DFT results

hybrid DFT (HSE06) gives GaSiTe [P-3m1] a computed band gap of 1.12 eV.
r²SCANh gives Ca5Ge2Te2 [Cmce] a computed band gap of 1.68 eV.
r²SCAN+U predicts that RbBaBiF6 [Cc] has a computed band gap of 5.66 eV.
hybrid DFT (HSE06) gives monoclinic double perovskite Sr2CaMoO6 a computed band gap of 3.79 eV. In the lab, it shows a band gap of 2.7 eV (powder, diffuse reflectance).
hybrid DFT (HSE06) predicts that CsSe3S3 [P1] has a computed band gap of 2.01 eV.
hybrid DFT (HSE06) predicts that AcSCl [Pnma] has a computed band gap of 4.10 eV.
hybrid DFT (HSE06) predicts that KLa2AlSe5 [I4/mcm] has a computed band gap of 1.47 eV.
G0W0 with spin-orbit coupling gives HgZn4BeTe6 [P-42_1m] a computed band gap of 2.02 eV.